Calculated properties

| Compound | Symmetry | System | Functional | Remark | Result | experiment |
|---|---|---|---|---|---|---|
| BCaN2Na | No. 119 | - | EV93 | - | calculated smallest valence-to-conduction band gap at the same k-point 2.572 eV | - |
| AuPd2Zr | No. 139 | - | DFT-r2SCAN | - | basal-plane ρλ 15.17 10⁻¹⁶ Ω m²; ρ_0λ along c 16.66 10⁻¹⁶ Ω m² | - |
| Hf2Si | No. 140 | +1.2% (001) biaxial strain | DFT-PBEsol | - | wavenumber of the lowest-lying optical phonon at the Brillouin zone centre (negative if imaginary) 106.5 cm-1 | - |
| CdS | No. 136 | ε = -3.6% along [110], all other strain components zero | DFT-PBEsol | without LO-TO splitting | ω_max(Γ) 326 cm-1 | CdS (F-43m): highest zone-centre phonon = 246 cm⁻¹ (film, 4.1 nm, 100 K, in situ resonant Raman) |
| Zr2TaNb5O12 | P1 | - | DFT-PBEsol | - | cell volume per atom 13.8 Å3/atom | - |
| Ga2S5 | C2/m | - | rVV10 | - | calculated band-gap energy 1.23 eV | - |
| Lu2O3 | No. 62 | constrained to the Y2O3 lattice | DFT-r2SCAN | - | static relative permittivity 49.8 | unstrained Lu2O3 (Ia-3): static permittivity = 12.5 (polycrystal, 298 K) |
| Ba4CdMg | No. 123 | - | HISS | - | bulk modulus 13 GPa | - |
| Ni5SiAs | P4/mmm | -0.5% uniaxial strain along [001] | DFT-r2SCAN | - | cell length a 3.591 angstrom; c 6.278 angstrom; ρ_calc 8.134 g/cm³; average nearest-neighbor distance 2.366 angstrom; distance from nickel to the closest atom in its first coordination shell 2.341 angstrom; d_max from Ni to its first coordination shell 2.539 angstrom | - |
| InAlN2 | P3m1 | +0.5% uniaxial strain along [0001] | DFT-PBEsol | - | mean transverse strain ε_trans -0.128 % | - |
| HfPd5 | No. 65 | - | DFT-PBEsol | - | electronic DOS in a window of about ±0.2 eV centered on the Fermi energy 0.452 states/eV per atom | - |
| Bi2PtZr6 | No. 189 | - | DFT-r2SCAN | - | electronic DOS in a window of about ±0.4 eV centered on the Fermi energy 0.670 states/eV per atom; maximum zone-centre phonon frequency ω_max of the modelled cell 214.2 cm-1 | - |
| Al2SbAs | P4/mmm | +2.4% uniaxial strain along [110], other dimensions held | DFT-r2SCAN | doubtful | elastic strain energy 4.485 meV per atom | - |
| CaC4Se4 | I41/amd | - | SevenNet-0+D3(BJ) (machine-learned potential) | - | cell volume per atom 26.1 Å3/atom | - |
| AuMg3Pt2 | No. 123 | +1.5% (110) biaxial strain | DFT-r2SCAN | - | cell length a 3.027 angstrom; c 10.71 angstrom; ρ_calc 11.17 g/cm³; average nearest-neighbor distance 2.734 angstrom; distance from platinum to the closest atom in its first coordination shell 2.704 angstrom; d_max from Pt to its first coordination shell 3.027 angstrom | - |
| Na2Pb2S3 | No. 12 | - | optB88-vdW | doubtful: it includes the strain energy of another functional's geometry | formation energy -0.90 eV per atom | - |
| NaAgTe | F-43m | - | SevenNet-0 (machine-learned potential) | - | wavenumber of the lowest-lying optical phonon at the Brillouin zone centre (negative if imaginary) 70.26 cm-1 | - |
| CrH6Na3 | No. 148 | - | PET-OMat-S (machine-learned potential) | - | cell volume per atom 11.5 Å3/atom | - |
| Pd5GeP | P4/mmm | - | DFT-HSE06 | - | formation energy -0.62 eV per atom | - |
| H6HfK2 | No. 189 | +1.5% (0001) biaxial strain | DFT-PBEsol | without LO-TO splitting | ω_max(Γ) 1382 cm-1 | - |
| Pb2CdSnSe4 | P2/m | - | DFT (LDA) | - | bulk modulus 62 GPa | - |
| GaSiTa2 | No. 160 | - | AM05 | doubtful: it includes the strain energy of another functional's geometry | formation energy 0.00 eV per atom | - |
| CuRu2 | No. 187 | - | DFT-PBEsol | - | formation energy 0.20 eV per atom | - |
| Ti4N3 | Cmmm | - | DFT-r2SCAN | - | λ_e-ph 0.461; electronic mean free path at room temperature 4.343 nm | - |